Calculated properties

Formula  Space group  System  experimental value  Theory  Remark  Result
HgAu2SnSeS3  Cm  -  -  hybrid DFT (HSE06)  -  calculated band gap 0.91 eV
magnesium diselenite (MgSe$_{2}$O$_{5}$)  Pbcn  (010) facet  -  DFT (r2SCAN)  -  ionization energy 6.98 eV
thortveitite-type manganese pyroarsenate  -  -  volume = 12.57 Å³/atom (295 K, diffraction)  r2SCAN+U  -  volume 12.7 Å3/atom
D023 zirconium trialuminide  -  (114) facet  -  DFT (r2SCAN)  -  specific surface energy 1.50 J m⁻²
HfRb$_{2}$Se$_{3}$  C2/c  -  -  r2SCAN+rVV10  -  ΔE$_{f}$ -1.57 eV/atom
SrNiSi3  I4mm  -  -  DFT (r2SCAN)  -  rigidity modulus 63 GPa; Young's modulus of elasticity 155 GPa
sodium tetraiodoaluminate (NaAlI$_{4}$)  Pnma  (011) facet  -  r2SCAN+rVV10  -  semilocal EA 2.59 eV; depth of the valence band maximum below the vacuum level in semilocal DFT 6.55 eV
HfTeSe  P3m1  -  -  r2SCAN+rVV10  -  bulk modulus B$_{0}$ 31 GPa
OsHo$_{4}$Te  Pnma  -  -  hybrid DFT (HSE06)  4f levels left out  calculated band gap 0.00 eV
InZnAsTe  Pmn2$_{1}$  -  -  hybrid DFT (HSE06)  -  calculated minimum direct band gap 1.24 eV
HgAg$_{2}$GeTeSe$_{3}$  P1  -  -  r2SCAN+rVV10  -  density 6.67 g/cm3; signed distance to the hull of all other phases (positive above) 20 meV atom⁻¹; E$_{coh}$ per atom 2.91 eV/atom
MoTa$_{2}$N$_{2}$  P4/nmm  -  -  DFT (r2SCAN)  -  bulk modulus B$_{0}$ 329 GPa
Zn$_{4}$CuPd$_{3}$  P4/mmm  (104) facet  -  DFT (r2SCAN)  -  adsorption energy E$_{ads}$ of H at the r2SCAN level -0.26 eV
Sc5Sn  Cmmm  (010) surface  -  RPBE  -  ΔE_N (RPBE) -3.29 eV
Rh$_{3}$LaGe$_{2}$  P6/mmm  (10-11) facet  -  r2SCAN+rVV10  -  specific surface energy 1.78 J m⁻²
SnPd$_{3}$Mn$_{2}$  C2/m  (101) facet  -  DFT (r2SCAN)  -  work function 4.16 eV
CuSc$_{2}$Sb$_{4}$  P-4m2  -  -  r2SCAN+rVV10  -  γ (most stable face and termination) 0.64 J m⁻²; electron work function for the energetically most favorable surface orientation and termination 4.99 eV
Ag$_{2}$Sr  Imma  -  -  r2SCAN+rVV10  -  bulk modulus B$_{0}$ 50 GPa
AgPd$_{2}$Li  I4/mmm  -  -  DFT (r2SCAN)  -  ΔE$_{f}$ -0.24 eV/atom
stannite Cu2HgSiTe4  I-42m  -  -  r2SCAN+rVV10  -  rigidity modulus 24 GPa; Young's modulus of elasticity 63 GPa
rock-salt barium oxide  -  -  -  r2SCAN for the defects, against the other code's G0W0 band edges  -  p-type doping limit above the G0W0 VBM 0.72 eV; n-type pinning energy below the G0W0 conduction band minimum -0.63 eV
Hf4RhCu  P4/mmm  -  -  r2SCAN+rVV10  -  calculated band gap 0.00 eV
platinum diselenide (PtSe$_{2}$)  R-3m  -  -  r2SCAN+rVV10  -  bulk modulus B$_{0}$ 43 GPa
FeB-type NiY  -  (210) facet, non-spin-polarized  -  DFT (r2SCAN)  -  work function 3.34 eV
RhLaGe  Pnma  -  -  DFT-PBEsol  -  rigidity modulus 55 GPa; Young's modulus of elasticity 140 GPa
GaK$_{3}$Te$_{3}$  P2$_{1}$/c  -  -  r2SCAN+rVV10  -  volume 36.8 Å3/atom
RhOsSc$_{2}$  Fm-3m  (110) facet  -  DFT-PBEsol  -  work function 4.20 eV
Ag8MnAs7Se16  P-1  -  -  r2SCANh  -  volume 23.0 Å3/atom
keatite silica  -  -  SiO2 (phase not stated): band gap = 8.6 eV (bulk)  G₀W₀@r2SCAN  -  calculated E$_{g}$ (G0W0) 9.54 eV
elpasolite cesium sodium lanthanum bromide  Fm-3m  -  -  r2SCAN+rVV10  -  calculated band gap 4.60 eV
Al$_{7}$GaMg$_{16}$Ag$_{8}$Te$_{32}$  I-42m  -  -  HSEsol  -  calculated band gap 2.47 eV
Zr2Fe3Al  P63/mmc  (10-12) surface  -  r2SCAN+rVV10  -  work function 3.72 eV